| crystal | symmetry | theory | result | expt. |
|---|---|---|---|---|
| orthorhombic Zn2MgN2 | Pmna | r²SCAN | formation enthalpy -0.28 eV per atom | - |
| EuZn2As2 | P-3m1 | r2SCAN+rVV10 | theoretical E_gap 0.00 eV | band gap 1.12 eV (roughly, a direct gap, at 300 K, by infrared reflectivity and transmission, on a single crystal) |
| Al2O3: α-Al2O3 with 1 N added and 3 O removed, in charge state +1, structure 2448a5 | - | PBEsol | ΔE vs. initial structure 0.08 eV | - |
| HO-Si-Si(O)-Cl dimer structure (ε = +1.5%) | - | PBE | combined strain and steric hindrance energy 0.89 eV per dimer | - |